DFT results

Co5Cu (space group P-6m2), (11-20) surface, 3.7 Å film
functional: PBEsol
net magnetic moment μ: 1.49 Bohr magnetons per atom

Pd₃Ag (space group P6₃/mmc, #194)
functional: r2SCAN
mean atomic volume: 15.6 A^3/atom

Nb₂CP MAX phase
functional: r2SCAN
mean atomic volume: 13.6 A^3/atom

CoPdSb2 (space group P-3m1)
functional: HSEsol
density of states within about 0.4 eV of the Fermi energy: 0.432 states/eV per atom

Rb (space group I4/mmm, #139), (001) face, 16.0 Å film
functional: PBEsol
surface formation energy: 0.10 J/m²

Hf₃SiC (space group Cmcm, #63), neutral O at an interstitial site, 30-atom cell, from the pure elements
functional: HSE06
remark: doubtful: it includes the strain energy of another functional's geometry
energy of formation: -3.50 eV

Hf2Ge (space group I4/mcm), Lu substituting for Hf, 1 in 16
functional: HSE06
remark: doubtful: it includes the strain energy of another functional's geometry
substitutional energy: 0.57 eV

Ca₄PdAu₂Ag (space group R3̄m, #166), (112̄0) face, 7.6 Å film
functional: PBEsol
surface formation energy: 0.71 J/m²

HfSn₃O₈ (space group P2, #3)
functional: HSE06
enthalpy of formation: -2.21 eV/atom

Co₇NiB₈ (space group Pm, #6), neutral B-site vacancy (site 3 of 8), 32-atom cell
functional: HSE06
remark: doubtful: the average over energy may be far from the value at the Fermi level itself, and can even change the other way
density of states within about 0.4 eV of the Fermi energy: 0.259 states/eV per atom

Fe₃Al₂ (space group Fdd2, #43), (010) face, 12.3 Å film
functional: PBEsol
remark: doubtful: the cells may differ in a second way, such as a distortion that only some of them made, so their differences needn't come from the stated change
surface formation energy: 2.03 J/m²

PbSiGe₂ (space group Amm2, #38)
functional: PBEsol
mean atomic volume: 25.9 A^3/atom

YZrZn₂ (space group P4/mmm, #123)
functional: PBEsol
bulk elastic modulus: 88 GPa

Ba₂TiOF₆ (space group Cc, #9), Cl atom occupying a F lattice site (site 2 of 6), 1 in 24
functional: HSE06
remark: doubtful: it includes the strain energy of another functional's geometry
substitutional energy: 2.80 eV

Cs2SnCl4I2 (space group I4/mmm)
functional: HSE06
mass density: 3.758 g/cm³
nearest-neighbor distance averaged over all atoms: 2.867 Å
a: 8.056 Å
unit cell dimension c: 10.62 Å
average Cl nearest-neighbor distance: 2.467 Å

YAg₂GaAl (space group P4/nmm, #129), (100) face, 4.1 Å film
functional: r2SCAN
WF: 4.15 eV

NiZnAs (space group F4̄3m, #216), Al atom occupying a Zn lattice site, 1 in 8
functional: r2SCAN
density of states within about 0.4 eV of the Fermi energy: 0.396 states/eV per atom

vacancy-ordered double perovskite Cs₂TeCl₆ (space group Fm3̄m, #225), (111) face, 18.1 Å film
functional: optB88-vdW
remark: doubtful: it includes the strain energy of another functional's geometry
surface formation energy: 0.18 J/m²

PtNiCuAl₃ (space group P3m1, #156), Ag atom occupying a Cu lattice site, 1 in 6
functional: MS-PBEl
remark: doubtful: it includes the strain energy of another functional's geometry
substitutional energy: 0.62 eV

Ga₄Se₃S₂ (space group C2/m, #12)
functional: r2SCAN
average distance between Ga and its 6 nearest neighbours: 2.625 Å

TaTi₂Fe₃As₃ (space group Amm2, #38)
functional: PBEsol+DMFT
largest persistent d-electron local moment in the paramagnet: 0.523 μB
maximum short-time (τ = 0) d-shell moment: 1.798 μB
quasiparticle mass enhancement factor m*/mb: 1.526

Co₃Ag₂Cu₂ (space group I4mm, #107), (100) face, 4.0 Å film
functional: HSE06
remark: doubtful: it includes the strain energy of another functional's geometry
surface formation energy: 1.28 J/m²

Ba₂HgO₂Br₂ (space group C2/m, #12), (010) face, 4.2 Å film
functional: PBEsol
IP: 5.92 eV

β-As₂Te₃
functional: HSE06+D3
remark: doubtful: two programs disagree under rVV10
mean atomic volume: 27.4 A^3/atom
measured: As2Te3 (C2/m): volume = 28.47 Å³/atom (diffraction)

MnSbTe (space group P3m1), sheet, 3 layers
functional: rVV10
density of states within about 0.2 eV of the Fermi energy: 0.547 states/eV per atom
degree of spin polarisation around EF: 0.08 %
highest spin moment of any atom: 3.051 μB

CsCl-type YIn
functional: r2SCAN
density of states within about 0.4 eV of the Fermi energy: 0.534 states/eV per atom

MgLaCd (space group Cmcm)
functional: PBEsol
enthalpy of formation: -0.23 eV/atom

Ga₃AlP₂Sb₂ (space group C2, #5), Se atom occupying a P lattice site, 1 in 8
functional: r2SCAN-L
remark: doubtful: it includes the strain energy of another functional's geometry
substitutional energy: 0.65 eV

B₅N₄P (space group Imm2, #44), neutral B-site vacancy (next to 3 N), 70-atom cell, from the pure elements
functional: vdW-DF2
remark: doubtful: it includes the strain energy of another functional's geometry
energy of formation: 3.33 eV

SrCa₃Cu₂Sb₂ (space group P4̄m2, #115)
functional: HSE06
calculated energy band gap: 0.17 eV

ZnAl₂Se₄ (space group I4̄2m, #121), (101) face, 4.9 Å film
functional: PBEsol
IP: 6.16 eV

Pd₅CuIn₂ (space group Pbam, #55), neutral In-site vacancy, 32-atom cell, from the pure elements
functional: r2SCAN
energy of formation: 3.15 eV